Compound & Space group & Functional & Remark & Volume [Å³ per atom] & measured \\
\hline
MoZrN2 & P-6m2 & MACE-MPA-0 (machine-learned potential) & doubtful: it relaxed to a cell whose proportions differ from the given one's by over 8% & 11.2 & - \\
IrPd3 & Pm-3m & PBEsol & - & 14.3 & - \\
WMo2S6 & Cm & SevenNet-l3i5+D3(BJ) (machine-learned potential) & - & 17.3 & - \\
La4O2Se3S & Pmc2_1 & SevenNet-l3i5 (machine-learned potential) & - & 25.4 & - \\
hexagonal FeGe & P6/mmm & PBE & - & 14.5 & FeGe (P213): volume 12.89 Å³/atom (diffraction) \\
HgCdMgTe3 & Imm2 & PBE & - & 35.4 & - \\
cubic barium titanate & Pm-3m & SevenNet-0 (machine-learned potential) & - & 13.1 & volume 12.86 Å³/atom (diffraction) \\
CoFeB2 & Pmn2_1 & PET-OMat-S (machine-learned potential) & - & 7.9 & - \\
InBiSb6Te12 & Pm & PBE+D3(BJ) & - & 31.5 & - \\
YLu2LaO6 & Pm & PBEsol & - & 13.6 & - \\
KCsSiF6 & F-43m & PET-MAD-S 1.6 (machine-learned potential) & - & 17.4 & - \\
CuCoO4 & Cmmm & PBEsol & - & 9.1 & - \\